Computed values

SevenNet-0 (machine-learned potential) predicts that the (101̄0) surface of trigonal Hf₂ZrC₃ [P3̄m1] (5.7 Å film) has a surface energy of 3.7 J/m². vdW-DF-cx gives orthorhombic WMoC [P2₁2₁2] (remark: doubtful: it includes the strain energy of another functional's geometry) a formation energy of -0.2 eV per atom. r2SCAN predicts that a (110) film of CuZnO₂ (about 8 Å thick ({110} on the underlying tetragonal axes), with Ge for the outermost Cu) has an electron affinity of 4.6 eV. In the lab, AlSb (F-43m) shows a volume of 28.86 Å³/atom (diffraction). SevenNet-l3i5 (machine-learned potential) gives cubic AlSb a volume of 30 Å³ per atom. PBE gives trigonal Pb₃GeSn₂ [P3m1] a lattice constant a of 4.748 Å, a lattice constant c of 11.74 Å, a density of 6.750 g/cm³, a mean distance to the nearest neighbour of 2.854 Å and a shortest distance between two atoms of 2.787 Å. PBEsol gives N at the C position (NC) (site 2 of 3) in rhombohedral Ti₈C₅ [R3̄m] (1 in 20) a substitution energy of -2.3 eV. LDA predicts that the (100) surface of orthorhombic ordered Si₁.₅Ge₀.₅C [Imm2] (9.6 Å film) has an ionization potential of 5.5 eV. PBEsol gives a neutral Ca monovacancy (VCa) in hexagonal CaCuP [P6₃/mmc] (24-atom cell) a mean outward shift of the defect site's first shell of neighbours of -0.022 Å and a largest shift of a host atom of 0.074 Å.